Q: What does optB86b-vdW give for Si₂O₃ClF (space group P3)?
A: The density is 1.98 g/cc and the energy above the convex hull of competing phases is 32 meV/atom.

Q: What does r²SCAN+U give for Ca₄MnO₅ (space group C2/m)?
A: The average volume per atom is 13.2 Å3/atom.

Task: estimate the r2SCAN result for Ti₂Fe₄SnSb (space group R-3m).
Answer: average volume per atom 14.1 Å3/atom

Q: What does PBE give for NaVN₂ (space group I-42d)?
A: The density is 3.06 g/cc, the energy above the convex hull of competing phases is -119 meV/atom and the E_coh is 4.98 eV/atom.

Q: What does r2SCAN give for Cs₂KOF (space group C2/m)?
A: The enthalpy of formation is -1.80 eV/atom.

Task: estimate the r²SCAN+U result for ZnVF₆ (space group P-1).
Answer: computed minimum direct band gap 1.38 eV

Q: What does r²SCAN+rVV10 give for Hf₁₀B₃Te₆ (space group R-3m)?
A: The magnetic moment is 0.00 μB/atom.

Task: estimate the PBE result for SrCeN₂ (space group R-3m).
Answer: enthalpy of formation -1.17 eV/atom

Q: What does PBE give for Sr₂SiO₄ (space group C2/m)?
A: The density is 4.38 g/cc, the energy above the convex hull of competing phases is 33 meV/atom and the E_coh is 5.88 eV/atom.
When Sr2SiO4 (phase not stated) is measured, the density is 4.506 g/cm³.

Q: What does PBEsol+DMFT at 600 K with a fixed double counting, paramagnetic give for D022-Mn₃Ga (double counting: fixed, kelvin: 600)?
A: The Eg (DMFT, paramagnetic) is 0.0 eV, the max. long-lived local moment mz (DMFT, PM phase) is 2.9 μB and the largest unscreened (instantaneous) local moment along one axis within DMFT is 3.27 μB.
Measurements on Mn3Ga (tetragonal DO22, I4/mmm) find a band gap of 0 eV (a metal, no gap).

Task: estimate the PBE result for FeVMoO₇ (space group Pm).
Answer: largest atomic magnetic moment 3.43 μB, spontaneous magnetization 0.00 T and E(lowest non-FM order) − E(FM) -36 meV per magnetic atom
In the lab, FeVMoO7 (P-1) shows an ordered moment of 4 μB (for Fe, at 4 K, by neutron diffraction).

Q: What does r²SCAN+rVV10 give for B₂Se₃Cl₃ (space group P6/m)?
A: The enthalpy of formation is -0.57 eV/atom.

Task: estimate the PBE result for NiTiTa₂O₈ (space group Cmm2).
Answer: enthalpy of formation -2.52 eV/atom

Q: What does r2SCAN give for PdCr₂Te₄ (space group Fd-3m)?
A: The magnetic moment is 0.79 μB/atom.

Task: estimate the r2SCAN result for Nd2ZnGa (space group Amm2).
Answer: average volume per atom 25.8 Å3/atom

Task: estimate the PBE result for BaCaAsH (space group P-6m2).
Answer: computed band gap Eg 1.29 eV